First-principles data

| Formula | Symmetry | Case | Theory | Remark | Result | experimental value |
|---|---|---|---|---|---|---|
| ordered Mg₀.₅Zn₀.₅S₀.₇₅Te₀.₂₅ | Cmmm | - | DFT-r2SCAN | - | density of states within about 0.2 eV of the Fermi level 0.101 states/eV per atom; shear modulus (Hill average) 43.11 GPa; Young's modulus (Hill average) 108.8 GPa; Poisson's ratio (Hill average) 0.262; longitudinal speed of sound in a polycrystal 5.495 km/s; transverse speed of sound in a polycrystal 3.122 km/s | - |
| AgAlSiSe4 | I-4 | - | DFT-r2SCAN | - | lattice constant a 5.821 Å; lattice constant c 10.23 Å; density 4.587 g/cm³; mean distance to the nearest neighbour 2.361 Å; shortest distance from Si to its first shell of neighbours 2.290 Å; longest distance from Si to its first shell of neighbours 2.290 Å | - |
| CsLi2SbBr6 | R-3 | - | PET-MAD-S 1.6 (machine-learned potential) | - | shear modulus (Hill average) 6.40 GPa; Young's modulus (Hill average) 16.57 GPa; elastic constant C11 26.98 GPa; elastic constant C12 8.84 GPa; elastic constant C13 7.27 GPa; elastic constant C33 21.03 GPa | - |
| SrPdPt₂O₆ | Cmmm | biaxially strained by +4.5% in the (100) plane, cell otherwise fixed | DFT-HSE06 | doubtful | theoretical smallest direct gap 1.309 eV | - |
| B1 indium arsenide | - | -1% (001) biaxial strain | r²SCAN+SOC | - | volume 22.6 Å³/atom | unstrained InAs (F-43m): volume 27.79 Å³/atom (diffraction) |
| CsKPdH₂ | R3m | - | N12 | - | lowest optical phonon at the zone centre (negative if imaginary) 57.92 cm⁻¹ | - |
| copper(III) fluoride | R3̄c | +1.2% (101̄0) biaxial strain | DFT-PBEsol | - | energy relative to the unstrained cell 1.110 meV/atom; mean in-plane stress, positive in tension 1.242 GPa | - |
| Lu2AlSi2 | Immm | - | DFT-r2SCAN | - | density 7.623 g/cm³; mean distance to the nearest neighbour 2.633 Å; lattice constant a 3.998 Å; lattice constant b 5.618 Å; lattice constant c 8.400 Å; mean distance from the Lu site to its 15 nearest neighbours 3.203 Å | a = 4.001, b = 5.662, c = 8.416 Å (single crystal, single-crystal X-ray diffraction, on the paper's own axes) |